[LDA] CaFe2OS2 [Pmmn]: electronic density of states near the Fermi level (within about 0.4 eV) = 0.871 states/eV per atom, spin polarization around the Fermi energy = 5.37 %, largest local magnetic moment (spin contribution) = 2.517 μB
[HSE06] hexagonal AlB3N4 [P-6m2], 2 GPa: calculated band gap E_g = 3.59 eV
[Tersoff (force field)] alpha-quartz silicon(IV) oxide [P3221], -4.5% (0001) biaxial strain: strain-induced change in total energy = 18.67 meV/atom, half-trace of the in-plane stress tensor (compression negative) = -4.840 GPa
[PET-OMat-S (machine-learned potential)] monoclinic copper(I) chromite [C2/m], uniaxial strain ∥ [001]: +0.8%: mean atomic volume = 11.5 Å3/atom; vs measured: unstrained CuCrO2 (R-3m): volume = 10.91 Å³/atom (diffraction)
[LDA] 2H-stannic sulfide [P-3m1]: G_H = 26.64 GPa, Hill-averaged Young's modulus = 66.61 GPa, second-order elastic constant C11 = 133.6 GPa, second-order elastic constant C12 = 36.90 GPa, second-order elastic constant C13 = 23.71 GPa
[PET-MAD-S 1.6 (machine-learned potential)] monoclinic AlGaHfMoO8 [Cm], -1.2% (010) biaxial strain: strain-induced change in total energy = 3.778 meV/atom, half-trace of the in-plane stress tensor (compression negative) = -4.151 GPa
[PBE] monoclinic MgZnO2 [Cm]: calculated direct band gap = 1.883 eV; vs measured: MgZnO2 (alloy, P63mc): band gap = 4.5 eV (film)
[HSE06@PBE] cubic double perovskite barium yttrium niobate, +1.5% (001) biaxial strain: calculated band gap E_g = 4.77 eV; vs measured: unstrained Ba2YNbO6 (Fm-3m): band gap = 3.8 eV (powder, diffuse reflectance)
[LDA] hexagonal Fe2CoNi [P-6m2] (remark: doubtful: it includes the strain energy of another functional's geometry): formation energy per atom = 0.06 eV/atom
[PBEsol] NbW6 [Fmmm], -2% uniaxial strain along [100] (remark: doubtful: the k-mesh, or the interpolation on it, may be too coarse): electronic density of states near the Fermi level (within about 0.2 eV) = 0.410 states/eV per atom
[vdW-DF-cx] hexagonal CaAuAs [P63/mmc], +1% (10-10) biaxial strain: lowest q = 0 optical phonon frequency ν_opt (minus sign if imaginary) = -49.57 cm^-1
[PBE] tetragonal lead(II) titanate [P4mm], -3.6% (110) biaxial strain: lattice parameter a = 3.803 Å, lattice constant c = 4.580 Å, volumetric mass density = 7.609 g/cm3, average nearest-neighbor distance ⟨d_NN⟩ = 1.987 Å, smallest first-neighbour distance of titanium = 1.757 Å, longest Ti–neighbour distance in the first coordination sphere = 1.757 Å; vs measured: unstrained PbTiO3 (P4mm): density = 7.9 g/cm³ (single crystal); unstrained PbTiO3 (macedonite, tetragonal, P4mm): a = 3.889 Å
[MACE-MPA-0 (machine-learned potential)] Ba2RuPbO6 [P4/mmm]: second-order elastic constant C44 = 55.09 GPa, Poisson's ratio (Voigt–Reuss–Hill average) = 0.260, polycrystalline longitudinal sound velocity = 4.878 km/s, speed of sound (shear waves, polycrystal) = 2.776 km/s, Debye temperature (elastic) = 370.9 K
[PBEsol] monoclinic TaNbP2 [Pc], +1% (001) biaxial strain: lowest q = 0 optical phonon frequency ν_opt (minus sign if imaginary) = 134.2 cm^-1
[HSE06@PBE] Sn3GeO8 [C2/m], +1% biaxial strain in the (001) plane: calculated direct band gap = 2.574 eV
[MACE-MPA-0 (machine-learned potential)] orthorhombic GaB3N2Sb2 [Pmm2] (remark: doubtful: it includes the strain energy of another functional's geometry): formation energy per atom = 0.43 eV/atom